DFT results

According to DFT (r2SCAN), Mo2O11P2 in Pnma has a cell volume per atom of 13.4 Å³ per atom. Measurements on Mo2O11P2 (Pnma) find a volume of 13.79 Å³/atom (diffraction).
According to r2SCAN+U, ZnMnO2 in I-42d has an effective mass of electrons of 0.28 m_e.